We ran SCAN on KH2PO3Te (space group Cm) (-1.2% uniaxial strain along [010]) and found that its mean atomic volume is 16.2 Å3/atom.
When CuAl (space group R-3m, No. 166) is calculated with GGA-PBEsol, the mean atomic volume is 13.4 Å3/atom. When CuAl (C2/m) is measured, the volume is 14.03 Å³/atom (diffraction).
When CuLiO2 (space group C2/m, No. 12) (at a pressure of 5 GPa) is calculated with GGA-PBEsol, the mean atomic volume is 8.8 Å3/atom.
When MoTaN2 (space group P-6m2, No. 187) is calculated with MACE-MPA-0 (machine-learned potential), the mean atomic volume is 10.5 Å3/atom.
When GeSi5C6 (space group P3m1, No. 156) (biaxially strained by -3% in the (0001) plane) is calculated with GGA-PBEsol, the mean atomic volume is 10.1 Å3/atom.
We ran GGA-PBEsol on rhombohedral AlBiO3 (space group R3c, No. 161) (biaxially strained by -3% in the (0001) plane) and found that its mean atomic volume is 10.6 Å3/atom.
When Mo3Hf3C2N4 (space group P-3m1, No. 164) is calculated with SevenNet-0 (machine-learned potential), the mean atomic volume is 11.4 Å3/atom.
When Pt2CsSe3 (space group R-3m, No. 166) (at a pressure of 6 GPa) is calculated with PET-MAD-S 1.6 (machine-learned potential), the mean atomic volume is 24.4 Å3/atom.